ZrCuSiAs-type LaZnAsO; DFT-HSE06; calculated band gap: 1.31 eV [measured: band gap 1.5 eV (tetragonal ZrCuSiAs-type, quoted from earlier work)]
Cu3Sn(PO4)4 (Pm); DFT-HSE06; calculated band gap: 1.45 eV
NbCoRuSn intermetallic (F-43m); DFT-HSE06; calculated band gap: 0.62 eV
BaAu2(SO4)4 (C2/m); DFT-HSE06; calculated band gap: 3.58 eV
Sr2RhGa7 intermetallic (P-4m2); DFT-r2SCAN; calculated band gap: 0.00 eV
neptunium zirconium sulfide Np2ZrS6 (C2/m); DFT-HSE06; calculated band gap: 1.83 eV
barium strontium calcium telluride Ba2SrCaTe4 (P2/m); DFT-HSE06; calculated band gap: 2.23 eV
cuspidine-type Pr4Ga2O9; DFT-HSE06 (remark: 4f levels left out); calculated band gap: 5.15 eV
rubidium manganese neptunium sulfide Rb2MnNp3S8 (R3m); DFT-HSE06; calculated band gap: 2.12 eV
potassium ytterbium sulfide KYbS2 (R-3m); DFT-HSE06; calculated band gap: 2.23 eV
RbMnI2Br (I4cm); DFT-HSE06; calculated band gap: 3.64 eV
barium lanthanum sulfide Ba3LaS4 (P2/c); DFT-HSE06; calculated band gap: 0.00 eV
Ba2HfAs3 (Cmcm); DFT-HSE06; calculated band gap: 0.00 eV
cesium copper cobalt bromide CsCu2CoBr8 (P-1); DFT-HSE06; calculated band gap: 0.00 eV
lanthanum rhodium zinc germanide LaRhZnGe2 (I-4m2); DFT-HSE06; calculated band gap: 0.00 eV
calcium palladium silicide CaPdSi2 (Cmcm); DFT-r2SCAN; calculated band gap: 0.00 eV